First-principles data

We ran r2SCAN0 on FePS3 in C2/m and found that its computed direct band gap is 3.91 eV.
In the lab, KTaO3 (Pm-3m) shows a band gap of 3.5 eV (powder, diffuse reflectance). We ran LC-ωPBE on cubic perovskite KTaO3 (at the r2SCAN geometry) and found that its computed band gap is 8.93 eV.
In the lab, PbVO3Cl (Pnma) shows a = 10.022, b = 5.288, c = 7.171 Å (single crystal, 153 K, single-crystal X-ray diffraction, on the paper's own axes). We ran HSE06+D3 on PbVO3Cl in Pnma and found that its a-axis length is 10.025 angstrom, its unit cell dimension b is 5.212 angstrom and its c is 7.143 angstrom.
As measured, Cs2AgF4 (I4/mmm) has a volume of 21.27 Å³/atom (diffraction). When Cs2AgF4 in Cmce is calculated with r2SCAN+rVV10, the average volume per atom is 20.6 Å^3/atom.
Experimentally, Ni3S4 (Fd-3m) has a volume of 16.05 Å³/atom (diffraction). When Ni3S4 in Fd-3m is calculated with PET-OMat (a learned potential that was trained on PBE), at its own relaxed structure and not DFT's, the average volume per atom is 15.0 Å^3/atom.
In the lab, RbTi2(PO4)3 (R-3c) shows a volume of 12.97 Å³/atom (295 K, diffraction). When RbTi2(PO4)3 in R-3c is calculated with r2SCAN+D4, the average volume per atom is 13.1 Å^3/atom.
Experimentally, VPt3 (phase not stated) has an ordered moment of 1 μB (for V, 1.7 K, atomically ordered). We ran SCAN on D022 VPt3 in I4/mmm and found that its V spin moment is 1.27 μB and its Pt spin moment is 0.10 μB.
Experiment gives NiSO4·H2O (C2/c) a bulk modulus of 60 GPa (monoclinic kieserite type (alpha), high-pressure crystallography). We ran optB88-vdW, Reuss's bound, as under hydrostatic pressure on NiSO4·H2O in C2/c and found that its bulk modulus is 66 GPa.
In the lab, IrSi (Pnma) shows a formation enthalpy of -129 kJ/mol. We ran vdW-DF2 on MnP-type IrSi in Pnma and found that its formation enthalpy is -0.47 eV atom⁻¹.
We ran rVV10 on EuIr2Si2 in I4/mmm and found that its Eu spin moment is 6.61 μB.
We ran rev-vdW-DF2 on K2Sn2S5 in C2/c and found that its formation enthalpy is -0.83 eV atom⁻¹.
When sursassite (Mn2Al3Si3O11(OH)3) is calculated with PBE+D3 (remark: D3 may have made this false), the bulk modulus is 137 GPa.
When GeSe (Pnma) is measured, the smallest direct gap is 1.21 eV (orthorhombic layered, 300 K, photoreflectance). We ran HSE06+D3 on orthorhombic GeSe (remark: D3 may have made this false) and found that its computed direct band gap is 1.41 eV.
Experiment gives LaVO4 (P21/c) a highest zone-centre phonon of 881 cm⁻¹ (monazite, infrared). When LaVO4 in P2_1/c is calculated with revPBE+D3 (remark: without LO-TO splitting), the highest phonon wavenumber at q = 0 (without LO–TO splitting) is 874 1/cm.
In experiments on BP (F-43m), the smallest direct gap is 4.25 eV (film, photo- and electroreflectance). We ran LC-ωPBE on zinc-blende BP in F-43m (at the r2SCAN geometry) and found that its computed direct band gap is 9.00 eV.
When Zr2InC MAX phase is calculated with HSE06, the formation enthalpy is -0.85 eV atom⁻¹.
We ran r2SCANh on Ba2In2Se5 in Pbca (on the r2SCAN+rVV10 structure) and found that its computed direct band gap is 2.48 eV.
When LiGdF4 in I4_1/a is calculated with r2SCAN+D3, the elastic tensor component C33 is 166 GPa, the elastic tensor component C44 is 38.6 GPa and the elastic tensor component C66 is 24.1 GPa.
Measurements on Pd2HfAl (Fm-3m) find a = 6.376 Å (polycrystal, powder XRD). We ran B3LYP on L21 Pd2HfAl and found that its a-axis length is 6.466 angstrom.
In experiments on LiYF4 (I41/a), the volume is 11.93 Å³/atom (diffraction). When LiYF4 in I4_1/a is calculated with MS2, the average volume per atom is 11.9 Å^3/atom.
Experimentally, CuInO2 (R-3m) has a volume of 13.60 Å³/atom (diffraction). We ran SCAN on delafossite CuInO2 in R-3m and found that its average volume per atom is 13.6 Å^3/atom.
Measurements on RbCuZrS3 (Cmcm) find a band gap of 1.44 eV (diffuse reflectance). We ran LDA on RbCuZrS3 in Cmcm and found that its computed band gap is 0.46 eV.
When A15 Mo3Al is calculated with PBE, the formation enthalpy is -0.24 eV atom⁻¹.
As measured, KNbO3 (Pm-3m) has a C44 of 90 GPa (cubic, high-temperature cubic phase). When KNbO3 in Pm-3m is calculated with rev-vdW-DF2, the elastic tensor component C33 is 404 GPa, the elastic tensor component C44 is 94.6 GPa and the elastic tensor component C66 is 94.6 GPa.
Measurements on AlN (P63mc) find a volume of 10.43 Å³/atom (diffraction). When wurtzite AlN is calculated with vdW-DF2, the average volume per atom is 10.9 Å^3/atom.
When D022 VNi3 is calculated with revPBE+D3, the net magnetic moment μ is 0.00 μB per atom.
When CsH2PO4 in P21/m is calculated with r2SCAN0, the shear modulus of a randomly oriented polycrystal is 11.0 GPa, the polycrystalline elastic modulus E is 28.8 GPa, the polycrystalline Poisson's ratio ν is 0.304, the elastic tensor component C11 is 85.1 GPa, the elastic tensor component C12 is 12.8 GPa and the elastic tensor component C13 is 10.1 GPa.
Experimentally, LuNiC2 (Amm2) has a = 3.45, b = 4.479, c = 5.986 Å (295 K, powder X-ray diffraction, on the paper's own axes). When LuNiC2 in Amm2 is calculated with r²SCAN, the a-axis length is 3.471 angstrom, the unit cell dimension b is 4.458 angstrom and the c is 5.929 angstrom.
As measured, C (P63/mmc) has a volume of 8.82 Å³/atom (diffraction). We ran r2SCAN0 on graphite (C) in P6_3/mmc and found that its average volume per atom is 9.2 Å^3/atom.
When K2CuNbS4 in Fddd is calculated with B3LYP, the formation enthalpy is -1.29 eV atom⁻¹.
In the lab, TmZn (Pm-3m) shows a C44 of 52.2 GPa (300 K). We ran BEEF-vdW on TmZn in Pm-3m and found that its elastic tensor component C33 is 93.2 GPa, its elastic tensor component C44 is 48.1 GPa and its elastic tensor component C66 is 48.1 GPa.
When CrF2 (P21/c) is measured, the formation enthalpy is -761.5 kJ/mol (298 K). When CrF2 in P2_1/c is calculated with rVV10, the formation enthalpy is -2.33 eV atom⁻¹.